Simulation summary

[rVV10] monoclinic C5FeO5 [C2/c], external pressure of 1.5 GPa (remark: doubtful): directionally averaged hole effective mass (harmonic mean) = 5.262 m₀
[MACE-MPA-0 (machine-learned potential)] rhombohedral YAg2NaCl6 [R3]: elastic modulus C44 = 6.30 GPa, Poisson's ratio (Hill) = 0.384, speed of sound (longitudinal, polycrystalline) = 3.229 km/s, aggregate shear-wave velocity V_S = 1.404 km/s, Debye temperature Θ_D from the average sound velocity = 158.6 K
[rVV10] C3H6S [P21/c] (remark: doubtful): cell volume per atom = 10 Å³ per atom
[PBEsol+D3(BJ)] rhombohedral HgLiSeH [R-3m] (remark: doubtful: it relaxed to a cell whose proportions differ from the given one's by over 8%): directionally averaged hole effective mass (harmonic mean) = 0.323 m₀
[PET-OMat-S (machine-learned potential)] Ga3Sc2In2N7 [I4/mmm]: elastic modulus C44 = 133.4 GPa, Poisson's ratio (Hill) = 0.242, speed of sound (longitudinal, polycrystalline) = 6.998 km/s, aggregate shear-wave velocity V_S = 4.080 km/s, Debye temperature Θ_D from the average sound velocity = 599.2 K
[MACE-MPA-0 (machine-learned potential)] rock-salt CeN: cell volume per atom = 16 Å³ per atom; vs measured: volume = 15.73 Å³/atom (diffraction)
[DFT (PBEsol)] CaCdMo2O8 [I-4]: elastic modulus C33 = 131.4 GPa, elastic modulus C44 = 23.39 GPa, median energy of optical transitions = 6.932 eV, Poisson's ratio (Hill) = 0.355, speed of sound (longitudinal, polycrystalline) = 5.011 km/s, aggregate shear-wave velocity V_S = 2.377 km/s
[vdW-DF-C09] Sr3IrO6 [Fm-3m]: density of electronic states g(E) within roughly 0.2 eV on either side of the Fermi level = 0.537 states/eV per atom, spin polarization near E_F = 13.56 %, largest atomic spin magnetic moment = 0.989 μB
[DFT (r2SCAN)] hexagonal PdCo3 [P6_3/mmc], magnetic moments reversed on every other (0001) plane: a-axis lattice constant = 5.115 Å, unit cell dimension c = 4.239 Å, mass per unit volume = 9.794 g/cc, average nearest-neighbour interatomic distance = 2.486 Å
[DFT (r2SCAN)] monoclinic TeSe3O8 [C2] (remark: doubtful): electron band mass = 1.99 m₀
[DD-RSH-CAM] RbLi2YCl6 [R-3], on the lattice of RbLi2BiCl6: calculated lowest direct band-gap energy E_dir = 9.069 eV
[WC] rhombohedral LaInS2 [R-3m]: density of electronic states g(E) within roughly 0.2 eV on either side of the Fermi level = 0.447 states/eV per atom, Fermi-surface average of v_F = 5.112 10⁵ m/s
[hybrid DFT (HSE06)] tetragonal Cs2SeCl2Br4 [I4/mmm]: mass per unit volume = 3.792 g/cc, average nearest-neighbour interatomic distance = 2.796 Å, a-axis lattice constant = 7.649 Å, unit cell dimension c = 11.01 Å, mean Cs-site bond distance (CN = 12) = 3.854 Å
[DFT (r2SCAN)] Mg3Zn3Se5Te [P3m1]: heat of formation = -1.1 eV/atom
[DFT (PBEsol)] YScO4 [Cm], -1% biaxial strain in the (001) plane: cell volume per atom = 11 Å³ per atom
[AM05] trigonal PtRb2C6N6 [P-31m]: electron band mass = 3.59 m₀